| formula | space group | theory | remark | result | experiment |
|---|---|---|---|---|---|
| beryllium arsenide (BeAs$_2$) | P2$_1$/c, No. 14 | r2SCAN meta-GGA | - | calculated minimum direct band gap 1.11 eV | - |
| ilmenite-type NaMnCl$_3$ | - | r²SCAN+U | - | calculated minimum direct band gap 4.56 eV | - |
| Al$_2$Sn(BO$_3$)$_2$F$_2$ | I4$_1$/amd, No. 141 | r2SCAN meta-GGA | - | calculated minimum direct band gap 4.72 eV; bandgap calculated with spin–orbit coupling (SOC) 4.67 eV | - |
| CuInSiSe4 | I-4 | r²SCAN+rVV10 | - | calculated minimum direct band gap 1.45 eV | - |
| double perovskite LiLa$_2$MoO$_6$ | - | r²SCAN+U | - | calculated minimum direct band gap 1.34 eV | - |
| CsSmO2 | P63/mmc | r2SCAN meta-GGA | 4f levels left out | calculated minimum direct band gap 3.45 eV | - |
| magnesium indium fluoride (MgIn$_2$F$_8$) | C2/m, No. 12 | r2SCAN meta-GGA | - | calculated minimum direct band gap 5.01 eV | - |
| K2ZrO3 | Pnma | r2SCAN meta-GGA | - | calculated minimum direct band gap 4.38 eV | - |
| Ba$_2$P$_2$O$_7$ | Pnma, No. 62 | r2SCAN meta-GGA | - | calculated minimum direct band gap 5.90 eV | - |
| MgCl$_2$·H$_2$O | Pnma, No. 62 | r²SCAN+rVV10 | - | calculated minimum direct band gap 6.31 eV | - |
| SrCrTeO$_6$ | P-31c, No. 163 | r2SCAN meta-GGA | - | calculated minimum direct band gap 0.96 eV; bandgap calculated with spin–orbit coupling (SOC) 0.92 eV | - |
| ordered Sr$_{0.5}$Ca$_{0.5}$O | R-3m, No. 166 | r2SCAN meta-GGA | - | calculated minimum direct band gap 4.12 eV | - |
| barium manganese fluoride (BaMnF$_5$) | P2$_1$2$_1$2$_1$, No. 19 | r²SCAN+U | - | calculated minimum direct band gap 1.92 eV | - |
| NaY(PO$_4$)F | C2/m, No. 12 | r2SCAN meta-GGA | - | calculated minimum direct band gap 6.52 eV | - |
| potassium tin sulfide (K$_2$Sn$_2$S$_5$) | C2/c, No. 15 | r²SCAN+rVV10 | - | calculated minimum direct band gap 2.14 eV; bandgap calculated with spin–orbit coupling (SOC) 1.89 eV | band gap = 2.36 eV (monoclinic) |
| pyrochlore Sc$_2$Ge$_2$O$_7$ | - | r2SCAN meta-GGA | - | calculated minimum direct band gap 4.34 eV | - |
| barium zirconium molybdenum oxide (Ba$_3$Zr$_2$MoO$_9$) | C2/m, No. 12 | r²SCAN+U | - | calculated minimum direct band gap 1.03 eV | - |
| Gd3InO6 | Cmc21 | r2SCAN meta-GGA | - | calculated minimum direct band gap 2.98 eV | - |
| CrI3 | R-3 | r²SCAN+U+rVV10 | - | calculated minimum direct band gap 1.32 eV; bandgap calculated with spin–orbit coupling (SOC) 0.82 eV | CrI3 (R-3): optical gap = 1.51 eV (film, 2 layers, 10 K, transmission absorption spectroscopy) |
| manganese tantalum oxide (MnTaO$_4$) | P-1, No. 2 | r²SCAN+U | - | calculated minimum direct band gap 1.36 eV; bandgap calculated with spin–orbit coupling (SOC) 1.35 eV | - |
| BaGeN2 | Cmce | r2SCAN meta-GGA | - | calculated minimum direct band gap 2.70 eV | - |
| potassium manganese chloride (K$_3$Mn$_2$Cl$_7$) | I4/mmm, No. 139 | r²SCAN+U+rVV10 | - | calculated minimum direct band gap 4.75 eV | - |
| ordered InSe$_{0.75}$S$_{0.25}$ | P6$_3$mc, No. 186 | r²SCAN+rVV10 | - | calculated minimum direct band gap 0.90 eV | - |
| Ba$_3$CoSb$_2$O$_9$ | P6$_3$/mmc, No. 194 | r²SCAN+U | - | calculated minimum direct band gap 2.88 eV; bandgap calculated with spin–orbit coupling (SOC) 2.85 eV | - |
| Ag2AlBO4 | I-4 | r2SCAN meta-GGA | - | calculated minimum direct band gap 1.67 eV | - |
| CsBO$_2$ | R-3c, No. 167 | r2SCAN meta-GGA | - | calculated minimum direct band gap 4.40 eV | - |
| yttrium titanium oxide (Y$_2$Ti$_2$O$_7$) | C2/m, No. 12 | r2SCAN meta-GGA | - | calculated minimum direct band gap 4.48 eV | - |
| cubic CsSnBr$_3$ | Pm-3m, No. 221 | r²SCAN+rVV10 | - | calculated minimum direct band gap 0.45 eV; bandgap calculated with spin–orbit coupling (SOC) 0.09 eV | - |
| RbCd(CO3)F | P-6m2 | r2SCAN meta-GGA | - | calculated minimum direct band gap 2.43 eV | optical gap = 5.05 eV (powder, diffuse reflectance) |
| BaZn3ScGaO7 | P63mc | r2SCAN meta-GGA | - | calculated minimum direct band gap 2.99 eV | - |
| La3MgAlS7 | P63 | r2SCAN meta-GGA | - | calculated minimum direct band gap 3.03 eV | - |
| barium tungsten oxide (BaWO$_4$) | P2$_1$/m, No. 11 | r2SCAN meta-GGA | - | calculated minimum direct band gap 2.91 eV; bandgap calculated with spin–orbit coupling (SOC) 2.83 eV | - |